Calculations on MgPt2Zn3 (P6/mmm) with hybrid DFT (HSE06) yield a heat of formation of -0.58 eV atom⁻¹.

With DFT (LDA), we obtain for trigonal HfOSn (P3m1) a heat of formation of -1.75 eV atom⁻¹.

With PET-OMat-S (machine-learned potential), we obtain for NaLi2Sb (R3m) a heat of formation of -0.52 eV atom⁻¹.

With SevenNet-l3i5 (machine-learned potential), we obtain for cubic Li$_{2}$RbSb (Fm$\bar{3}$m) a heat of formation of -0.41 eV atom⁻¹.

Calculations on ScCu2Al3 (P6/mmm) with PET-OMat-S (machine-learned potential) yield a heat of formation of -0.33 eV atom⁻¹.

Calculations on orthorhombic GeSiW (F222) with DFT (PBEsol) yield a heat of formation of -0.08 eV atom⁻¹.

With RPA@r²SCAN, we obtain for tetragonal BRh$_{2}$RuSc (P4/mmm) a heat of formation of -0.60 eV atom⁻¹.

Calculations on cubic Pt$_{3}$Tl (Pm$\bar{3}$m) with RPA@r²SCAN yield a heat of formation of -0.10 eV atom⁻¹.

Calculations on tetragonal IrTa (I4$_{1}$/amd) with PET-OMAD-S (machine-learned potential) yield a heat of formation of -0.51 eV atom⁻¹.

Calculations on tetragonal BaFLiS (P4/nmm) with DFT (r2SCAN) yield a heat of formation of -2.77 eV atom⁻¹.

With r²SCAN+SOC, we obtain for monoclinic Be$_{2}$SSe$_{2}$Te$_{3}$Zn$_{4}$ (Cm) (remark: doubtful: it includes the strain energy of another functional's geometry) a heat of formation of -0.68 eV atom⁻¹.

With DFT (PBEsol), we obtain for tetragonal AgPd$_{2}$V (P4/mmm) a heat of formation of -0.18 eV atom⁻¹.

With rSCAN, we obtain for trigonal B$_{2}$GaNP$_{2}$ (P3m1) a heat of formation of -0.53 eV atom⁻¹.

With MACE-MPA-0 (machine-learned potential), we obtain for Ba3SrZn2As2Sb2 (Pm) a heat of formation of -0.88 eV atom⁻¹.

With DFT (r2SCAN), we obtain for tetragonal HfMoSn (I4/mmm) a heat of formation of -0.17 eV atom⁻¹.

With hybrid DFT (HSE06), we obtain for trigonal Al$_{3}$Ni$_{2}$Rh (P$\bar{3}$m1) a heat of formation of -0.88 eV atom⁻¹.

Calculations on orthorhombic Be$_{2}$Se$_{5}$SnZn$_{2}$ (Imm2) with PET-OMat-S+D3(BJ) (machine-learned potential) yield a heat of formation of -0.56 eV atom⁻¹.

With hybrid DFT (HSE06), we obtain for orthorhombic AlAs$_{3}$BIn (Pmn2$_{1}$) (remark: doubtful: it includes the strain energy of another functional's geometry) a heat of formation of -0.18 eV atom⁻¹.

Calculations on MgZr2Ti (P4/mmm) with r²SCAN-L yield a heat of formation of -0.01 eV atom⁻¹.

With DFT (PBEsol), we obtain for Na2CoO2 (R-3m) a heat of formation of -0.89 eV atom⁻¹.

With TM, we obtain for hexagonal NiRh$_{3}$ (P$\bar{6}$m2) (remark: not the ground state; doubtful: it includes the strain energy of another functional's geometry) a heat of formation of 0.09 eV atom⁻¹.

Calculations on CaMgZn2Al (I-4m2) with r²SCAN+D3(BJ)-ATM yield a heat of formation of -0.24 eV atom⁻¹.

Experimentally, CuInS2 (I-42d) has a formation enthalpy of -222 kJ/mol (give or take 0.034, from 902 to 1,110 K, by Knudsen-cell mass spectrometry). With DFT (LDA), we obtain for chalcopyrite CuInS2 (I-42d) a heat of formation of -0.59 eV atom⁻¹.

Calculations on monoclinic AlAs$_{3}$In$_{3}$P (Cm) with vdW-DF yield a heat of formation of -0.34 eV atom⁻¹.